Ca2Pd2Bi (C2/c) / DFT-r2SCAN / cell length a 10.13 Å / b-axis length 5.682 Å / lattice constant c 8.376 Å / ρ 7.128 g/cc / mean NN distance 2.825 Å / angle β between the conventional lattice vectors a and c 104.1 degrees
Hf6CuAs2 (P31m) / DFT-r2SCAN / cell length a 7.363 Å / lattice constant c 3.629 Å
Rb2Ag2GeS4 (C2/c), Na substituting for Ag (Na_Ag) (site 1 of 2), substitution level 1/8 / DFT-r2SCAN / cell length a 7.535 Å / b-axis length 22.26 Å / lattice constant c 6.396 Å / average nearest-neighbor distance at the 2-coordinate dopant site 2.621 Å / ΔV/V (per-atom volumes) 0.846 %
CuGa5 (I4/mcm) / DFT-r2SCAN / cell length a 6.308 Å / lattice constant c 10.01 Å
Fe2IrCo2NiGa2 (P-4m2) / DFT-PBEsol / cell length a 3.827 Å / lattice constant c 6.483 Å
SnGe5Se3Te3 (Cm), In substituting for Ge (In_Ge) (site 2 of 5), 20% In doping / DFT-r2SCAN / cell length a 15.04 Å / b-axis length 4.109 Å / lattice constant c 12.06 Å / average nearest-neighbor distance at the 3-coordinate dopant site 2.829 Å / ΔV/V (per-atom volumes) 1.308 %
BaMg2Au, (001) film, about 13 Å thick (on the ordered crystal's own axes) / DFT-PBEsol / cell length a 4.481 Å / b-axis length 11.54 Å / mean NN distance 2.911 Å / thickness excluding van der Waals radii 11.28 Å
Rb2Cu2HfTe4 (C222), Sb substituting for Te (Sb_Te), substitution level 1/16 / DFT-HSE06 / cell length a 6.275 Å / b-axis length 14.95 Å / lattice constant c 6.274 Å / average nearest-neighbor distance at the 3-coordinate dopant site 2.678 Å / ΔV/V (per-atom volumes) -0.043 %
In6P4AsSb (P3m1), Ge substituting for As, 1 in 4 / DFT-r2SCAN / cell length a 4.251 Å / lattice constant c 21.17 Å / average nearest-neighbor distance at the 4-coordinate dopant site 2.567 Å / ΔV/V (per-atom volumes) -0.370 %
AgZn2InS4 (I-42m), Cu substituting for Zn (Cu_Zn), substitution level 1/10 / DFT-r2SCAN / cell length a 5.596 Å / lattice constant c 11.15 Å / average nearest-neighbor distance at the 4-coordinate dopant site 2.311 Å / ΔV/V (per-atom volumes) -0.465 %
platinum ditelluride (PtTe2) (P-3m1) / DFT-r2SCAN / cell length a 4.050 Å / lattice constant c 5.460 Å; vs observed: a = 4.026, c = 5.223 Å (trigonal 1T, single crystal, single-crystal X-ray diffraction)
CaMg3O4 (Pmmm), S substituting for O (S_O) (site 2 of 3), substitution level 1/16 / DFT-r2SCAN / cell length a 3.126 Å / b-axis length 4.505 Å / lattice constant c 6.261 Å / average nearest-neighbor distance at the 6-coordinate dopant site 2.376 Å / ΔV/V (per-atom volumes) 4.820 %
MnAgIn2Te4 (I-42m), Fe substituting for Mn, 1 in 4 / DFT-r2SCAN / cell length a 6.593 Å / lattice constant c 12.63 Å / average nearest-neighbor distance at the 4-coordinate dopant site 2.612 Å / ΔV/V (per-atom volumes) -1.093 %
rutile tin dioxide, P substituting for O (P_O), 6.25% P doping / DFT-r2SCAN / cell length a 4.867 Å / lattice constant c 3.251 Å / average nearest-neighbor distance at the 3-coordinate dopant site 2.376 Å / ΔV/V (per-atom volumes) 6.133 %
nickel chloride (NiCl2) (P6_3mc), Al substituting for Ni (Al_Ni), substitution level 1/18 / r2SCAN+rVV10 / cell length a 3.453 Å / lattice constant c 11.46 Å / average nearest-neighbor distance at the 6-coordinate dopant site 2.327 Å / ΔV/V (per-atom volumes) 0.367 %
MgCd2Zn2Se5 (R3m) / DFT-r2SCAN / cell length a 4.169 Å / lattice constant c 51.47 Å
MoAl12 (Im-3), Ti substituting for Al (Ti_Al), 8.33% Ti doping / DFT-r2SCAN / cell length a 7.554 Å / average nearest-neighbor distance at the 11-coordinate dopant site 2.815 Å / ΔV/V (per-atom volumes) 0.690 %
Zr3PtNi2Zn3 (P31m) / DFT-r2SCAN / cell length a 6.955 Å / lattice constant c 3.461 Å
MgZn5S5Se (R3m), Cl substituting for S (site 4 of 5), 1 in 20 / DFT-r2SCAN / cell length a 3.889 Å / lattice constant c 57.34 Å / average nearest-neighbor distance at the 4-coordinate dopant site 2.638 Å / ΔV/V (per-atom volumes) 1.337 %
RuCo5Al6 (Cmmm), Ni substituting for Co (Ni_Co) (site 3 of 3), 10% Ni doping / DFT-r2SCAN / cell length a 4.031 Å / b-axis length 12.10 Å / lattice constant c 5.737 Å / average nearest-neighbor distance at the 14-coordinate dopant site 2.646 Å / ΔV/V (per-atom volumes) 0.248 %
SnGe3Si10 (R3m), Sb substituting for Ge (Sb_Ge) (site 2 of 3), substitution level 1/9 / DFT-r2SCAN / cell length a 3.944 Å / lattice constant c 67.95 Å / average nearest-neighbor distance at the 4-coordinate dopant site 2.592 Å / ΔV/V (per-atom volumes) 1.077 %
Rb2AsOF5 (I4mm) / DFT-r2SCAN / cell length a 5.904 Å / lattice constant c 8.992 Å
Sc4Ru2NiGa (R-3m), Al substituting for Ga (Al_Ga), substitution level 1/4 / DFT-r2SCAN / cell length a 4.548 Å / lattice constant c 22.36 Å / average nearest-neighbor distance at the 14-coordinate dopant site 2.992 Å / ΔV/V (per-atom volumes) 0.208 %
scheelite-type zirconium silicate / DFT-HSE06 / cell length a 4.731 Å / lattice constant c 10.49 Å; vs observed: a = 4.73, c = 10.48 Å (scheelite type)